Calculated properties

NaCl-type lanthanum antimonide
functional: r²SCAN+D4
volume: 35.0 Å³/atom
lab value: volume = 34.35 Å³/atom (diffraction)

Ta3NbV2AsP5 in No. 8
functional: DFT (PBEsol)
volume: 15.0 Å³/atom

Ba3GeO5 in I4/mcm
functional: rigid-ion Morse (force field)
volume: 17.6 Å³/atom

Hf2VC3 in No. 12
functional: PET-OMat-S (machine-learned potential)
volume: 11.4 Å³/atom

RbYCdAs2 in Cmc21
functional: DFT (PBEsol)
volume: 26.7 Å³/atom

TiV3Co8Sn4 in No. 221
functional: DFT (PBEsol)
volume: 13.2 Å³/atom

BaLa2Cl8 in No. 12
functional: DFT (PBEsol)
volume: 26.1 Å³/atom

In3AlGa2Sb6 in No. 5
functional: PET-OMAD-S (machine-learned potential)
volume: 31.6 Å³/atom

cubic strontium titanate in No. 221
functional: RPBE
volume: 12.5 Å³/atom
lab value: volume = 11.91 Å³/atom (diffraction)

Pb4HfZr3O12 in No. 107
functional: SevenNet-0 (machine-learned potential)
volume: 15.1 Å³/atom

BaCuGaP2 in No. 119
functional: PET-OMAD-S (machine-learned potential)
volume: 19.8 Å³/atom

CsTlClI in No. 99
functional: DFT (PBEsol)
volume: 44.3 Å³/atom

Cd2V2O7 in C2/m
functional: DFT (r2SCAN)
volume: 14.1 Å³/atom
lab value: Cd2V2O7 (P-1): volume = 12.79 Å³/atom (296 K, diffraction)

CuPt-ordered In0.5Ga0.5Sb
functional: DFT (PBEsol)
volume: 31.6 Å³/atom

AgAl3 in No. 187
functional: DFT (r2SCAN)
volume: 16.3 Å³/atom

PdNi3 in No. 11
functional: MEAM (force field)
volume: 12.0 Å³/atom

TiTaRu2 in P4/mmm
functional: DFT (PBEsol)
volume: 14.8 Å³/atom

Cd4SeSTe2 in No. 6
functional: SevenNet-0 (machine-learned potential)
volume: 32.1 Å³/atom

zinc-blende gallium phosphide
functional: PET-MAD-S 1.6+D3(BJ) (machine-learned potential)
volume: 19.9 Å³/atom
lab value: volume = 20.24 Å³/atom (diffraction)

GeSiN2O in No. 8
functional: DFT (PBEsol)
volume: 12.9 Å³/atom

ordered Mg0.75Zn0.25O in No. 215
functional: DFT (PBEsol)
volume: 11.9 Å³/atom

Ba2SnPbO6 in I4/m
functional: DFT (PBEsol)
volume: 14.8 Å³/atom

KRbMg4As2S2 in C222
functional: DFT (PBE)
volume: 30.5 Å³/atom

Ti2NbN3 in No. 139
functional: DFT (r2SCAN)
volume: 10.0 Å³/atom

yttrium monochloride (YCl) in No. 166
functional: vdW-DF-C09
volume: 26.6 Å³/atom

HfTa2C3 in Cmcm
functional: DFT (PBEsol)
volume: 11.4 Å³/atom

TaP in I41md
functional: DFT (PBEsol)
volume: 15.5 Å³/atom

PtSTe in No. 186
functional: PBE+D3(BJ)
volume: 20.5 Å³/atom

Hf5Zr3C2N6 in No. 6
functional: DFT (r2SCAN)
volume: 12.0 Å³/atom

Cd2HgZn2Te5 in No. 8
functional: DFT (PBE)
volume: 33.5 Å³/atom

cesium hexafluorosilicate (Cs2SiF6) in No. 225
functional: LAK
volume: 19.0 Å³/atom
lab value: volume = 19.52 Å³/atom (diffraction)

Si6GeC5 in No. 8
functional: GFN1-xTB (tight binding)
volume: 13.0 Å³/atom